Hg3SeS2 in C2
functional: HSE
computed E_gap: 2.09 eV

Mg2MnIr5B2 in No. 127
functional: r²SCAN
B_0: 222 GPa

Sc6Al2O in No. 225
functional: r²SCAN
formation energy per atom: -0.96 eV/atom

LiNiAsO4 in Imma
functional: HSE
formation energy per atom: -1.63 eV/atom

tetragonal spinel LiZnNbO4 in P4322
functional: HSE
computed direct gap E_g^dir: 4.77 eV
computed energy gap including spin-orbit interaction: 4.64 eV
mass per unit volume: 4.92 g cm⁻³
energy relative to the most stable decomposition products: -7 meV per atom

Ir2AsO6 in No. 12
functional: GGA-PBEsol
magnetic moment per atom: 0.00 μB per atom

Nb3Se4 in No. 176
functional: r²SCAN
cell volume per atom: 22.0 A^3/atom
observed: volume = 21.48 Å³/atom (diffraction)

CuHg3Cd8Te12 in No. 1
functional: r2SCAN+rVV10
mass per unit volume: 6.37 g cm⁻³
energy relative to the most stable decomposition products: 23 meV per atom
cohesive energy E_c: 2.33 eV/atom
total DOS at the Fermi energy: 0.29 per eV per atom

Sr2AlO4 in No. 139
functional: r²SCAN
shear elastic modulus: 64 GPa
E-modulus: 164 GPa

Y5Ni2 in No. 15
functional: r²SCAN
mass per unit volume: 5.20 g cm⁻³
energy relative to the most stable decomposition products: 6 meV per atom
cohesive energy E_c: 4.50 eV/atom
total DOS at the Fermi energy: 1.12 per eV per atom

Ti2ZnIn in No. 123
functional: r²SCAN
Wulff shape elongation: 1.17
degree of flatness of the equilibrium particle shape: 1
⟨γ⟩_Wulff: 1.557 J/m²
E_form (5 nm NP): -0.064 eV/atom
degree of sphericity of the equilibrium crystal habit: 0.92

(111) L12-ordered Fe3Pt surface
functional: r²SCAN
r2SCAN-calculated oxygen adsorption energy ΔE_O: -1.282 eV